Computed values

r2SCAN predicts that AlB₂N₃ (space group P3m1, #156) (at 2.5 GPa) has a cell volume per atom of 7 Å³/atom.

MACE-MPA-0 (machine-learned potential) gives Al₃Fe (space group P4₂/mnm, #136) a minimum optical phonon frequency ω_min at the Γ point (imaginary modes negative) of 90.20 cm⁻¹.

r2SCAN+SOC predicts that AlIn₅As₆ (space group P3m1, #156) (under uniaxial strain of -2.25% in the [1-100] direction) has a computed minimum direct energy gap of 0.259 eV.

HSE06 gives Ni2GeO4 (space group Fd-3m) (at 4 GPa) a total magnetic moment per atom of 0.6 μB per atom.

HSE06 gives SrCaPd2O6 (space group Amm2) a cell volume per atom of 12 Å³/atom.

PBEsol predicts that IrNaS₂ (space group P6₃/mmc, #194) (remark: doubtful) has a relative permittivity εr (electronic contribution, averaged over directions) of 10.19 and a mean long-wavelength refractive index of 3.192.

r2SCAN gives TiNbNi2Zn2 (space group P-3m1) (at 5 GPa) a volume change of -2.781 %.

r2SCAN predicts that CsPbCO3F (space group P-6m2) (+1.5% biaxial strain in the (0001) plane, other dimensions held) has a strain-induced change in total energy of 2.861 meV/atom and a mean in-plane normal stress in the tension-positive convention of 1.620 GPa.

HSE06 gives TlZr₂ (space group I4/mmm, #139) (remark: without LO-TO splitting) an ω_max(Γ) of 208 cm⁻¹.

r2SCAN gives AlP (space group P4₂/mnm, #136) ((100) biaxial strain, ε = -3%) a cell length c of 3.782 Å, a density of 2.313 g/cc, an average nearest-neighbor distance of 2.328 Å, a d_min(Al–first shell) of 2.328 Å, a distance from Al to its farthest first-shell neighbor of 2.386 Å and a relative change in the (100) interplanar spacing of 2.823 %. When unstrained AlP (cubic, F-43m) is measured, the density is 2.4 g/cm³ (300 K).

SCAN predicts that NaSrN (space group I4mm, #107) has a ΔHf of 0.1 eV/atom.

PBEsol predicts that Ca2Ta2O7 (space group Fd-3m) (at 5 GPa) has a static dielectric constant κ of 52. Experimentally, Ca2Ta2O7 (monoclinic weberite polytype) at ambient pressure has a static permittivity of 22.6 (ceramic, microwave frequency, corrected for porosity).

PBEsol gives BiTiO3 (space group R-3c) a D(E) averaged from about 0.2 eV below to about 0.2 eV above EF of 0.431 states/eV per atom.

r2SCAN+D3(BJ) predicts that white P (space group P-1, #2) (at 1.5 GPa) has a cell volume per atom of 23 Å³/atom. In the lab, P (P-1) at ambient pressure shows a volume of 26.47 Å³/atom (158 K, diffraction).

TM gives AlNb₃ (space group P4/mmm, #123) a D(E) averaged from about 0.4 eV below to about 0.4 eV above EF of 0.702 states/eV per atom.

optB88-vdW gives IrCuGaAl (space group Cmme) a cell volume per atom of 14 Å³/atom.

optPBE-vdW gives CrMn2Ni (space group Fm-3m) (+1.2% biaxial strain in the (001) plane) (remark: doubtful; without LO-TO splitting) an ω_max(Γ) of 244 cm⁻¹.

HSE12s predicts that ordered Ba₀.₅Sr₀.₅F (space group R-3m, #166) (+3% biaxial strain in (0001), no Poisson relaxation) (remark: without LO-TO splitting) has an ω_max(Γ) of 270 cm⁻¹.

rVV10 predicts that AsSeCl (space group P21/m) has a cell parameter a of 6.032 Å, a lattice parameter b of 3.793 Å, a cell length c of 6.604 Å, a density of 4.163 g/cc, an average nearest-neighbor distance of 2.650 Å and an interaxial angle β in the conventional cell of 91.31 °.

HSE06 gives KAs₄O₆Br (space group P6/mmm, #191) a computed energy band gap of 4.2 eV.

TASK gives ordered LiI₀.₅Br₀.₅ (space group I-42d, #122) a hole conductivity effective mass (directional harmonic mean) of 1.844 m_e.

PBEsol predicts that GeSb (space group Fm-3m, #225) (constrained to the AuSb lattice) has an electron-phonon coupling parameter of 0.772 and an electron mean free path (EMFP) at 300 K of 9.029 nm.

MS2 gives Ga₂InP₂Sb (space group Imm2, #44) (-2.25% [010] uniaxial strain, lateral dimensions fixed) a computed minimum direct energy gap of 0.582 eV.

PBEsol predicts that Ba₃SiSe₅ (space group I4/mcm, #140) has a minimum optical phonon frequency ω_min at the Γ point (imaginary modes negative) of 39.45 cm⁻¹, a relative permittivity εr (electronic contribution, averaged over directions) of 6.462, a mean long-wavelength refractive index of 2.542 and an optical birefringence (extraordinary minus ordinary) of 0.050.

LDA predicts that GaAuZr₂ (space group I4/mmm, #139) has a ΔHf of -0.6 eV/atom.

LDA gives RhLiS₂ (space group P-3m1, #164) (remark: without LO-TO splitting) an ω_max(Γ) of 355 cm⁻¹.

MACE-MPA-0 (machine-learned potential) predicts that ScAgSe₂ (space group R-3m, #166) has a minimum optical phonon frequency ω_min at the Γ point (imaginary modes negative) of 35.50 cm⁻¹.

HISS+SOC gives ordered In₀.₄Ga₀.₆P (space group I-4m2, #119) a computed energy band gap of 2.3 eV. When In0.4Ga0.6P (alloy, F-43m) is measured, the band gap is 1.85 eV (approximate; 30-35 nm film made by In ion implantation of GaP(111) and annealing).

HSE06 predicts that PtSrGe₃ (space group I4mm, #107) (under uniaxial strain of +2.4% in the [001] direction) has a minimum optical phonon frequency ω_min at the Γ point (imaginary modes negative) of 93.19 cm⁻¹.

SCAN0 gives KInO2 (space group P-3m1) a computed minimum direct energy gap of 4.849 eV.

HSE06 gives V₂ScYO₈ (space group I-4, #82) (remark: doubtful: it includes the strain energy of another functional's geometry) a ΔH_mix relative to ScVO₄ (I41/a) and YVO₄ (I41/a) of 12.85 meV/atom.

HSE12s predicts that AlCuScLi (space group F-43m, #216) has a minimum optical phonon frequency ω_min at the Γ point (imaginary modes negative) of 189.4 cm⁻¹.